Calculated properties

RbPbRhF6 (space group F-43m); DFT-r2SCAN; cell volume per atom 14.7 Å3/atom
NiS2 (space group P63mc), -1.2% uniaxial strain along [11-20]; r2SCAN+D3(BJ); cell volume per atom 16.0 Å3/atom; vs lab value: unstrained NiS2 (Pa-3): volume 15.24 Å³/atom (135 K, diffraction)
SrW2Se6 (space group C2/m); r2SCAN-L; 50th-percentile optical transition energy 2.158 eV
Cu2AuInTiSe4 (space group P-42m); DFT-PBEsol; m_h* (harmonic average over directions) 0.916 m0
Li3Y3Pd2PtSi3 (space group Cm), Cm order; DFT-r2SCAN (remark: doubtful: it includes the strain energy of another functional's geometry); enthalpy of formation -0.77 eV atom⁻¹
Ca2Ag2Bi2Se3S3 (space group Pm); DFT-r2SCAN (remark: doubtful); electron effective mass 0.48 m0
C30H32N2O2 (space group P-1), pressure: 3 GPa; r2SCAN+D3(BJ) (remark: without LO-TO splitting); ω_max(Γ) 3212 cm-1
C9H5N (space group P-1), pressure: 3 GPa; r2SCAN+D4; calculated energy gap 2.99 eV
VMo6Cr (space group Cmmm); DFT-r2SCAN; density of states within about 0.2 eV of the Fermi energy 0.565 states/eV per atom; modulus of rigidity (Hill average) 118.9 GPa; E_Hill 309.9 GPa; Poisson's ratio (Voigt–Reuss–Hill average) 0.303; longitudinal wave velocity of the polycrystalline aggregate 6.659 km/s; polycrystalline shear wave velocity 3.540 km/s
Cs2CuMnI5Cl (space group Fmm2), UUD spin structure; DFT-PBEsol; highest spin magnetic moment among all atomic sites 3.555 μB; ΔE vs. the calculation with initially parallel spins 2.972 meV per Mn atom
LiLuRhSb (space group F-43m), on the lattice of LiScRhSb; DFT-r2SCAN; electron effective mass 0.37 m0
mercurous azide (space group P21/c), pressure: 0.5 GPa; optB88-vdW; electron effective mass 1.73 m0
PdTl2F6 (space group P-3m1); DFT-HSE06; calculated energy gap 2.88 eV
C20H18F2N2O4 (space group P-1); PET-OMat-S+D3(BJ) (machine-learned potential); cell volume per atom 8.9 Å3/atom
FeWO4 (space group P-1), on the lattice of CuWO4; optPBE-vdW; magnetization M 0.67 μ_B/atom
MgZnGa4O8 (space group Amm2), on the lattice of MgZnAl4O8; DFT-r2SCAN; 50th-percentile optical transition energy 11.77 eV
In5H9 (space group I4mm); rev-vdW-DF2; density of states within about 0.4 eV of the Fermi energy 0.207 states/eV per atom
alpha-mercuric sulfide, (11-20) in-plane biaxial strain of -1.5%; r2SCAN+D3(BJ) (remark: doubtful: two programs disagree under rev-vdW-DF2); calculated energy gap 1.61 eV; vs lab value: unstrained HgS (hexagonal, P3121): band gap 2.0 eV (300 K)
CdPbSeTe (space group P4/nmm), pressure: 1 GPa; DFT-r2SCAN; strong-absorption onset (α = 10 μm⁻¹) 1.536 eV; real refractive index (193 nm) 1.314; k at 193 nm 1.689
As2S2Te (space group I4/mmm); DFT-r2SCAN; calculated energy gap 0.00 eV
AuLi8 (space group I4/mmm); DFT-r2SCAN; density of states within about 0.2 eV of the Fermi energy 0.373 states/eV per atom
Ti2CuAl (space group Pmmm), (001) in-plane biaxial strain of -1.5%; DFT-r2SCAN; calculated energy gap 0.00 eV
Sr2PtCu (space group P63/mmc), (0001) in-plane biaxial strain of -1.5%; DFT-HSE06; calculated energy gap 0.00 eV
AgLiMnAsTe4 (space group I-4); LAK; magnetization M 0.50 μ_B/atom